Simulation summary

When manganese telluride (MnTe) in P63/mmc is calculated with r2SCAN, the largest on-site spin moment is 4.134 μ_B. Experiment gives it an ordered moment of 5 μB (NiAs type, for Mn).
We ran r2SCAN on ordered CdS0.5Se0.5 in P3m1 (sheared by +2.25% between the [11-20] and [1-100] axes) and found that its reciprocal of the direction-averaged inverse hole effective mass is 0.349 m_e, its elastic strain energy is 0.665 meV per atom and its shear stress τ is 0.340 GPa.
When YPd4Cu2Si in R-3m (+1.5% biaxial strain in the (0001) plane) is calculated with r2SCAN, the density of states within about 0.2 eV of the Fermi energy is 0.450 states/eV per atom and the average in-plane stress (tensile positive) is 3.180 GPa.
We ran optPBE-vdW on alpha-mercury sulfide (P = 1.5 GPa) and found that its atomic volume is 24.5 Å^3/atom. When HgS (P3221) at ambient pressure is measured, the volume is 23.55 Å³/atom (diffraction).
When BeTiIrAl in F-43m is calculated with PET-OMat-S (machine-learned potential), the isotropic aggregate VP is 5.619 km s⁻¹, the S-wave velocity of the polycrystalline material is 2.835 km s⁻¹ and the Debye temperature from elastic constants is 397.4 K.
When nickel trialuminide (NiAl3) in Pmmm (under biaxial strain of -1.6% in the (001) plane) is calculated with LDA (remark: doubtful), the elastic strain energy is 3.204 meV per atom.
When beta-MnO2 in P42/mnm (+0.75% biaxial strain in the (001) plane) is calculated with PBEsol, the atomic volume is 9.1 Å^3/atom. Experiment gives unstrained MnO2 (P42/mnm) a volume of 9.25 Å³/atom (diffraction).
When BaNbSb2O8 in P-3m1 is calculated with r2SCAN, the volumetric mass density is 4.604 g/cc, the nearest-neighbor distance averaged over all atoms is 1.985 Å, the cell length a is 5.899 Å, the unit cell dimension c is 7.203 Å and the ⟨d⟩ from the Sb site to its 4 NNs is 1.914 Å.